Crystal & Symmetry & Method & ε_s & expt. \\
\hline
trigonal YGaTeO6 & P-31c & r2SCAN & 12 & - \\
half-Heusler TiRhSb & F-43m & r2SCAN & 26 & - \\
monoclinic CaCuGe2O6 & C2/c & r²SCAN and HSE06 & 10 & - \\
tetragonal ErAgTe2 & P-421m & r²SCAN and r²SCAN+rVV10 & 18 & - \\
monoclinic chromium tetrafluoride & C2/c & r²SCAN+U+rVV10 and HSE06 & 5 & - \\
SnV3O8 & Cm & r²SCAN+U and HSE06 & 23 & - \\
triclinic La4MgTi3O12 & P-1 & r²SCAN+U and HSE06 & 28 & - \\
rhombohedral SrLaSbTe & R3m & r²SCAN and r²SCAN+rVV10 & 18 & - \\
BaZn(CO3)F2 & P63/m & r2SCAN & 10 & - \\
monoclinic Cu2ZrSe3 & C2/m & r2SCAN & 16 & - \\
monoclinic GdWO4Cl & C2/m & r²SCAN and HSE06 & 9 & - \\
K3MnH5 & I4/mcm & r²SCAN and HSE06 & 8 & - \\
monoclinic Hg2As3Br & C2/c & r²SCAN and r²SCAN+rVV10 & 19 & - \\
rock-salt lithium hydride & - & r2SCAN & 13 & static permittivity = 12.9 (298 K, 7Li isotope) \\
orthorhombic BaSnSi2O6 & Cmcm & r2SCAN & 9 & - \\
tetragonal lanthanum tantalate & I41/a & r2SCAN & 16 & LaTaO4 (monoclinic P21/c): static permittivity = 21.2 (ceramic, 300 K, infrared reflectivity fit) \\
monoclinic potassium hexaiodotechnetate(IV) & P21/c & r²SCAN+rVV10 and HSE06 & 7 & - \\
orthorhombic Au3NbTe2Se2 & Cmm2 & r²SCAN and r²SCAN+rVV10 & 10 & - \\
BaLaF5 & P4/mmm & r2SCAN & 16 & - \\
trigonal potassium aluminum molybdate & P-3m1 & r2SCAN & 7 & - \\
monoclinic In2V2O7 & Cm & r²SCAN+U and HSE06 & 27 & - \\
triclinic Y3NbO7 & P-1 & r2SCAN & 38 & - \\
orthorhombic Ba5In4Te4S7 & Imm2 & r²SCAN and r²SCAN+rVV10 & 12 & - \\
tetragonal tantalum nitride & I41md & r2SCAN & 22 & - \\